Computed values

r2SCAN+D3(BJ) run on TiS2I2 in C2/m, neutral Ti-on-I antisite, 30-atom cell finished: largest spin moment on one atom = 1.230 μB
AM05 run on orthorhombic Al2MnWO8(100) in Cmmm, no. 65, thickness t = 9.3 Å finished: largest spin moment on one atom = 3.574 μB
HSE run on rhombohedral TlSbO3 in R-3, no. 148, neutral Va_{O}, calculated in a cell of 30 atoms finished: calculated widest gap near the Fermi level = 2.304 eV, calculated gap between filled and empty levels = 2.304 eV
r²SCAN run on orthorhombic RbBeCl3 in Cmc21, no. 36, neutral H_{i}, calculated in a cell of 30 atoms finished: largest shift of a host atom = 0.314 Å
r2SCAN+SOC run on orthorhombic AgAu2Sn in Cmc21, no. 36 finished: calculated band gap = 0.00 eV
HSE run on wurtzite aluminium nitride, Se_{N}, 1 out of 24 (remark: doubtful: it includes the strain energy of another functional's geometry) finished: substitution energy = 6.51 eV
r²SCAN run on A15 V3Ge in Pm-3n, no. 223, Re_{V}, 1 out of 24 finished: lattice constant a = 4.738 Å, mean distance from the doped site to its 14 nearest neighbours = 2.757 Å, change in volume per atom = 0.150 %
HSE run on tetragonal MgSc2Mn(110) in P4/mmm, no. 123, thickness t = 4.5 Å (remark: doubtful) finished: work function = 3.40 eV
vdW-DF-cx run on LiAgAl2Sn2Se8 in Imm2 (remark: doubtful: it includes the strain energy of another functional's geometry) finished: formation energy = -0.61 eV per atom
GGA-PBEsol run on monoclinic Sn2Ge7C3 in Cm, no. 8 (remark: doubtful: it relaxed to a cell whose proportions differ from the given one's by over 8%) finished: density of states within about 0.4 eV of the Fermi level = 0.090 states/eV per atom
GGA-PBEsol run on rhombohedral Ti2VMo2(0001) in R-3m, no. 166, thickness t = 13.5 Å finished: surface energy = 2.53 J/m²
rVV10 run on rhombohedral Ag2TeI6 in R-3, no. 148 finished: elastic constant C33 = 27.74 GPa, elastic constant C44 = 7.74 GPa, Poisson's ratio (Hill average) = 0.332
SOGGA run on tetragonal La2YNi(110) in P4mm, no. 99, thickness t = 9.8 Å (remark: doubtful) finished: density of states within about 0.2 eV of the Fermi level = 1.169 states/eV per atom
GGA-PBEsol run on hexagonal ordered Ba0.875Sr0.125S in P-6m2, no. 187 finished: volume = 30.6 Å³ per atom
PET-OMat-S (machine-learned potential) run on Co2NiAl in R3m, (11-20) surface, 6.4 Å film finished: surface energy = 1.90 J/m²
r²SCAN run on orthorhombic BaTeS3 in Pnma, no. 62, Cs_{Ba}, 1 out of 8 finished: substitution energy = 3.46 eV
r²SCAN run on tetragonal ZrAg5(110) in P4/mmm, no. 123, thickness t = 8.3 Å finished: calculated band gap = 0.00 eV
r²SCAN run on triclinic Nb5S2 in P-1, no. 2, neutral Va_{Nb} (13-fold site), 28-atom simulation cell, Nb-rich chemical potentials finished: formation energy = 1.38 eV
HSE run on tetragonal Hf2ZrRh in P4/mmm, no. 123, neutral Hf_{Rh}, pure-element reservoirs, 32-atom supercell (remark: doubtful: it includes the strain energy of another functional's geometry) finished: formation energy = 3.57 eV
DFT-LDA run on cubic Zr4Co7Ge6 in Im-3m, no. 229, Pb_{Ge}, 1 out of 12 (remark: doubtful: it includes the strain energy of another functional's geometry) finished: substitution energy = 2.10 eV
SevenNet-0 (machine-learned potential) run on AlB2-type ScB2 in P6/mmm, (10-11) surface, 17.1 Å film finished: surface energy = 1.81 J/m²
rev-vdW-DF2 run on InGa3N2Sb2 in Cm, (010) surface, 3.8 Å film finished: ionization potential = 5.12 eV
r²SCAN run on Co4ZnGa3 in R-3m, (10-10) surface, 3.5 Å film (remark: doubtful) finished: surface energy = 1.70 J/m²
r²SCAN run on zircon-type lutetium vanadate in I41/amd, no. 141, Pb_{Lu}, 1 out of 6 finished: substitution energy = 8.54 eV
HSE run on KAs2 in C2/m, (010) surface, 10.9 Å film finished: surface energy = 0.41 J/m²
GGA-PBEsol run on orthorhombic HfTiNiSi3(010) in Amm2, no. 38, thickness t = 3.7 Å finished: mean distance to the nearest neighbour = 2.405 Å, distance between the film's outermost nuclei = 3.128 Å, shortest distance between two atoms = 2.247 Å
PET-OMAD-S (machine-learned potential) run on monoclinic PdAu2Zn6(100) in C2/m, no. 12, thickness t = 8.3 Å finished: surface energy = 1.26 J/m²
GGA-PBEsol run on InGa4AlP6 in Pmm2, Sn substituting for Ga (site 2 of 4), 1 in 8 finished: substitution energy = 1.67 eV
r²SCAN run on monoclinic In5Ga2Sn4 in C2/m, no. 12, neutral Va_{In} (9-fold site), pure-element reservoirs, 33-atom supercell (remark: doubtful) finished: formation energy = 0.39 eV
r²SCAN run on orthorhombic Fe2AlB2 in Cmmm, no. 65 finished: density of states within about 0.4 eV of the Fermi level = 0.191 states/eV per atom, spin polarisation near the Fermi level = 27.17 %, largest spin moment on one atom = 1.602 μB [lab value: ordered moment = 1.3 μB (for Fe, 8 K, neutron powder diffraction)]
HSE06+D3(BJ) run on Bi2STeCl2 in P3m1, I substituting for Cl (site 1 of 2), 1 in 8 (remark: doubtful: it includes the strain energy of another functional's geometry) finished: substitution energy = 0.44 eV
GFN1-xTB (tight binding) run on orthorhombic ordered AlP0.4As0.6 in Imm2, no. 44 finished: volume = 21.5 Å³ per atom